Simulation summary

| formula | symmetry | case | method | result | lab value |
|---|---|---|---|---|---|
| L10 CoPt | P4/mmm | - | DFT (PBEsol) | average volume per atom 12.9 Å³/atom | volume 13.34 Å³/atom (diffraction) |
| cubic LiTbPb | F-43m | - | MACE-MPA-0 (machine-learned potential) | average volume per atom 24.6 Å³/atom | - |
| KCrS2 | R-3m | neutral S vacancy, 28-atom cell | DFT (PBE) | net spin magnetic moment per cell 23 μ_B; largest on-site spin moment 3.271 μ_B | - |
| cubic CsRbSnI6 | F-43m | - | PBEsol+D3(BJ) | highest Γ-point phonon frequency of the simulation cell 174.3 1/cm | - |